* ZrNi2Ge (P63/mmc): DFT (LDA) (remark: doubtful: it includes the strain energy of another functional's geometry) formation energy -0.7 eV atom⁻¹
* orthorhombic La2OsRhSi4 (lanthanum osmium rhodium silicide) (Amm2): DFT-PBEsol formation energy -0.9 eV atom⁻¹
* SnMg7S6Se2 (P3m1): DFT (r2SCAN) formation energy -1.4 eV atom⁻¹
* tetragonal KAlSe2 (potassium aluminum selenide) (I-42d): DFT (r2SCAN) formation energy -1.3 eV atom⁻¹
* Mg2ZnSe2Te (Cmc21): DFT-PBEsol formation energy -0.9 eV atom⁻¹
* trigonal SrZnBiH (strontium zinc bismuth hydride) (P3m1): optPBE-vdW formation energy -0.5 eV atom⁻¹
* hexagonal platinum monogermanide (P63/mmc): MACE-MPA-0 (machine-learned potential) formation energy -0.5 eV atom⁻¹; vs measured: PtGe (Pnma): formation enthalpy -90.79 kJ/mol (direct synthesis calorimetry)
* Y2ZrC3 (P-3m1): LAK (remark: doubtful: it includes the strain energy of another functional's geometry) formation energy -0.3 eV atom⁻¹
* AuAg4 (Immm): optB86b-vdW (remark: doubtful: it includes the strain energy of another functional's geometry) formation energy 0.0 eV atom⁻¹
* tetragonal ordered InAs0.875Sb0.125 (P-4m2): GAM formation energy -0.1 eV atom⁻¹
* Sc3Ni2Ag3 (P-62m): DFT (r2SCAN) formation energy -0.4 eV atom⁻¹
* orthorhombic Sc4CSeS2 (Cmme): DFT (LDA) (remark: doubtful: it includes the strain energy of another functional's geometry) formation energy -1.6 eV atom⁻¹
* NaBaCdAs (P4/nmm): DFT (r2SCAN) formation energy -0.5 eV atom⁻¹
* orthorhombic Ca-Pt-Al-Cd compound Ca4Pt4AlCd (Pmmm): PET-OMat-S (machine-learned potential) formation energy -0.9 eV atom⁻¹
* C14H4Br6N4 (P-1): HSE06+D3(BJ) formation energy 0.1 eV atom⁻¹
* monoclinic SrCaAl2O5 (strontium calcium aluminum oxide) (Cm): DFT (r2SCAN) (remark: doubtful: it includes the strain energy of another functional's geometry) formation energy -3.3 eV atom⁻¹